crystal; symmetry; case; theory; remark; result; experiment
AlB₂Sb₃; P-3m1, No. 164; -; r²SCAN+D3(BJ); -; average DOS within approximately ±0.4 eV of the Fermi level 0.343 states/eV per atom; -
LiLaGeP₂; Pmmm, No. 47; -; GGA-PBEsol; -; volume per atom 18.8 Å³ per atom; -
Ba2TiPbO6; Amm2; -; GGA-PBE; doubtful; reciprocal of the direction-averaged inverse hole effective mass 1.357 m₀; -
zinc tin nitride; Pca2₁, No. 29; -; HSE; doubtful: it includes the strain energy of another functional's geometry; ΔE vs. Pna21 order 85.37 meV atom⁻¹; -
KIn₂CP; P4mm, No. 99; -; PET-OMat-S (machine-learned potential); -; heat of formation 0.44 eV per atom; -
spinel cobalt ferrite; Fd-3m, No. 227; -; SevenNet-l3i5 (machine-learned potential); -; volume per atom 11.1 Å³ per atom; -
PtCu₄; Immm, No. 71; +0.8% biaxial strain in the (001) plane; EAM (force field); doubtful: it relaxed to a cell whose proportions differ from the given one's by over 8%; volume per atom 12.0 Å³ per atom; -
Pt₂Y; Fd-3m, No. 227; -; GGA-PBEsol; -; average DOS within approximately ±0.2 eV of the Fermi level 0.550 states/eV per atom; -
B₂AsSb; R3m, No. 160; -; PET-OMat-S (machine-learned potential); -; volume per atom 16.2 Å³ per atom; -
zinc-blende GaAs; F-43m; +4.5% uniaxial strain along [110]; r²SCAN+rVV10; without LO-TO splitting; highest phonon wavenumber at q = 0 (without LO–TO splitting) 271 cm-1; unstrained GaAs (F-43m): highest zone-centre phonon 267.5 cm⁻¹ (zone-centre TO phonon)
MgZnSe₂; R-3m, No. 166; -; DFT-LDA; doubtful: the gap is so narrow that the bands may be inverted; CBM effective mass 0.21 m₀; -
alpha-aluminum orthoarsenate; -; on the lattice of AlPO4; HSE06@PBE; -; calculated E_gap 6.05 eV; -
Sb₂SeTe₂; -; two-dimensional (2D) nanosheet, +2% uniaxial strain along a shortest lattice vector; r²SCAN; -; conduction band minimum below the vacuum level 4.49 eV; -
ScInN2; R-3m; -; r²SCAN; -; CBM effective mass 0.72 m₀; -
BST 50/50; P4mm, No. 99; -1.2% uniaxial strain along [100]; r²SCAN+D3(BJ); -; calculated E_gap 2.28 eV; Ba0.5Sr0.5TiO3 (alloy, Pm-3m): optical gap 3.96 eV (film)
CaZrSn2Si2; Imm2; -; PET-OMat-S (machine-learned potential); -; heat of formation -0.16 eV per atom; -
ilmenite-type zinc tin trioxide; R-3, No. 148; +3% biaxial strain in the (0001) plane; rigid-ion Morse (force field); -; lowest ω_opt(Γ) (< 0 if imaginary) 106.4 cm-1; -
aluminium thiophosphate; I222, No. 23; +0.8% biaxial strain in the (001) plane; DFT-LDA; -; calculated E_gap 1.96 eV; -
GeBiSbSe₄; I-4m2, No. 119; -; rev-vdW-DF2; -; calculated E_gap 0.00 eV; -
silicon(IV) oxide; I4₁/amd, No. 141; -; DFT-LDA; doubtful: it includes the strain energy of another functional's geometry; ΔE relative to C2/c 5.60 meV atom⁻¹; -
Hf₃ZrO₈; P-42m, No. 111; -1% uniaxial strain along [001]; r²SCAN; -; "lowest ω_opt(Γ) (< 0 if imaginary) 78.11 cm-1; mean high-frequency relative permittivity 4.837; long-wavelength index of refraction (isotropic average) 2.199; birefringence (ne − no) -0.116"; -
Hf9V3WP; P63/mmc; -; GGA-PBE; -; volume per atom 19.4 Å³ per atom; -
Zr4CAs4; I4/mmm; +4.5% biaxial strain in the (001) plane, other dimensions held; PET-MAD-S 1.6 (machine-learned potential); -; "strain-induced change in total energy 63.50 meV atom⁻¹; average in-plane normal stress (+ tensile, − compressive) 7.929 GPa"; -
SnGeBi₂Te₅; Cm, No. 8; +3.6% uniaxial strain along [100], other dimensions held; GGA-PBEsol; -; "mean NN distance 2.950 Å; min. Ge–1NN distance 2.830 Å; longest Ge bond length in the first coordination shell 3.244 Å"; -